Calculated properties

Calculations on Ba2Sr2Se3Te (space group I4/mmm) (at 4 GPa) with r2SCAN meta-GGA yield a calculated band-gap energy of 2.03 eV.
Calculations on AgInSe2 (silver indium selenide) (space group No. 166) (shear strain of +3.6% between the [0001] and [11-20] directions) with DFT-LDA yield a calculated band-gap energy of 0.00 eV. Experiment gives unstrained AgInSe2 (chalcopyrite, I-42d) a band gap of 1.22 eV (300 K, optical absorption).
With N12, we obtain for CuInSe2 (copper indium diselenide) (space group No. 46) (Ima2 ordering) a calculated band-gap energy of 0.00 eV. Measurements on CuInSe2 (phase not stated) find a band gap of 1.01 eV (77 K, electroreflectance).
Calculations on In5N2As2Sb (space group No. 160) (uniaxial ε_[0001] = +2%, ε⊥ = 0) with HSE06 hybrid DFT yield a calculated band-gap energy of 0.00 eV.
With M06-SX, we obtain for Cd3Pb3SSe5 (space group No. 156) a calculated band-gap energy of 1.13 eV.
Calculations on an isolated sheet of ordered GeSe0.5Te0.5 with evGW0@PBEsol yield a calculated band-gap energy of 0.90 eV.
Calculations on MgLaNi2Al2 (space group P-3m1) (on the lattice of MgLaNi2Ga2) with r2SCAN meta-GGA yield a calculated band-gap energy of 0.00 eV.
Calculations on Fe2Si (space group P-3m1) (+1.6% uniaxial strain along [0001]) with HSE06 hybrid DFT yield a calculated band-gap energy of 0.00 eV.
With r2SCAN meta-GGA, we obtain for Sn2ZnY (space group No. 129) (uniaxial [100] strain of +1.2%) a calculated band-gap energy of 0.00 eV.
With TPSS, we obtain for AgTl5O2Te (space group No. 123) a calculated band-gap energy of 0.00 eV.
Calculations on C6H10O6 (space group No. 5) with ωB97X yield a calculated band-gap energy of 11.62 eV.
Calculations on chalcopyrite zinc germanium phosphide (space group No. 122) with HSE06 hybrid DFT yield a calculated band-gap energy of 1.96 eV. When ZnGeP2 (I-42d) is measured, the band gap is 2.2 eV (chalcopyrite, 298 K).